With r²SCAN, we obtain for neutral V_Te (next to 3 Ba and 3 La) in Ba4La3YTe8 [R-3m, #166] (32-site supercell) an average outward movement of the atoms coordinating the defect site of -0.041 Å and a maximum host-atom displacement Δr_max of 0.077 Å.
With HSE03, we obtain for Lu2TiO5(001) surface [Cmcm, #63] (5.1 Å thick) (remark: doubtful: it includes the strain energy of another functional's geometry) a surface formation energy of 1.50 J/m^2.
Calculations on Ag3La2GaO6 [C2/m] with HSE06 yield a volume per atom of 16.7 Å³/atom.
With HISS, we obtain for Pd2InAl [P4/mmm, #123] (remark: doubtful) a mean Fermi speed of 11.43 10⁵ m/s.
Calculations on the (0001) surface of Rh2NiAl4 [R-3m] (20.0 Å film) with HISS (remark: doubtful: it includes the strain energy of another functional's geometry) yield a surface formation energy of 1.65 J/m^2.
With HSE06, we obtain for O_F in silver trifluoride [Im-3, #204] (substitution level 1/24) (remark: doubtful: it includes the strain energy of another functional's geometry) a substitutional energy of 3.43 eV.
Calculations on MgCd2HgTe4 [I-4] with r²SCAN yield a bulk elastic modulus of 40 GPa.
Calculations on titanium aluminide(010) surface [Pmma, #51] (13.5 Å thick) with r²SCAN+D3(BJ)-ATM yield a calculated VBM–CBM gap of 0.00 eV. When bulk TiAl (P4/mmm) is measured, the band gap is 0 eV (metallic, no gap).
With HSE06, we obtain for Bi_Se (next to 1 Ba, 3 Sn and 2 Sr) in BaSrSn2Se4 [P2/m, #10] (substitution level 1/16) (remark: doubtful: it includes the strain energy of another functional's geometry) a substitutional energy of 2.60 eV.
With N12, we obtain for TaW2(001) surface [C2/m, #12] (12.1 Å thick) an electronic DOS in a window of about ±0.2 eV centered on the Fermi energy of 0.686 states/eV per atom.
Calculations on CrPd2Ag [P4/mmm, #123] with HISS (remark: doubtful: the run may have ended in a false, metastable or unconverged electronic or spin state) yield an electronic DOS in a window of about ±0.4 eV centered on the Fermi energy of 0.407 states/eV per atom, a spin polarization P close to the Fermi level of 47.89 % and a maximum atom-resolved spin moment of 4.109 μB.
Calculations on a neutral Al vacancy (next to 8 Ag and 4 Al) in Ag2Al5 [I4/mmm] (35-atom cell, Ag-rich) with MS-B86bl (remark: doubtful: it includes the strain energy of another functional's geometry) yield a formation energy of 0.13 eV.